DFT results

Crystal, Space group, Case, Method, Result, experiment
(21-30)-oriented AuScO2 surface, "P63/mmc, #194", -, r2SCAN meta-GGA, surface energy γ 1.05 J/m^2, -
Bi2AlS4Br, "C2/m, #12", -, r2SCAN+D4, formation energy per atom -0.76 eV/atom, -
(211)-oriented Ni5Pd4 surface, "I4/mmm, #139", -, r2SCAN meta-GGA, work function 4.55 eV, -
chalcopyrite AuInTe2, -, -, r2SCAN+rVV10, incompressibility 52 GPa, -
(110)-oriented MgCdSn2P4 surface, "I-4, #82", -, r2SCAN+rVV10, surface energy γ 0.87 J/m^2, -
Cs2HfAs2O8, "Pnma, #62", -, r2SCAN meta-GGA, formation energy per atom -2.10 eV/atom, -
KPt6TlB2, P6/mmm, (11-21) surface, r2SCAN+rVV10, surface energy γ 1.30 J/m^2, -
tetradymite-type Bi2Te2Se, R-3m, -, HSE06 hybrid DFT, calculated bandgap 0.71 eV, band gap = 0.3 eV
(10-10)-oriented Pd25Ge9 surface, "P-3, #147", -, r2SCAN meta-GGA, H2O adsorption energy ΔE_ads in the molecular state from r2SCAN -0.46 eV, -
ilmenite-type CdGeO3, -, -, HSE06 hybrid DFT, calculated bandgap 3.43 eV, -
CdAlPSe, "R3m, #160", -, r2SCAN meta-GGA, ρ 4.32 g/cm3; energy above the convex hull of competing phases 58 meV per atom; cohesive energy of the solid 3.34 eV/atom, -
Mn3Sn, Pm-3m, -, r2SCAN meta-GGA, maximum local magnetic moment 4.07 Bohr magnetons; magnetization 0.73 T; spin polarization ratio at the Fermi energy (absolute value) 21 %; energy of the lowest non-ferromagnetic order relative to the ferromagnetic state -108 meV per magnetic atom, "Mn3Sn (hexagonal, AB-stacked breathing kagome, P63/mmc): ordered moment = 3 μB (for Mn, neutron diffraction)"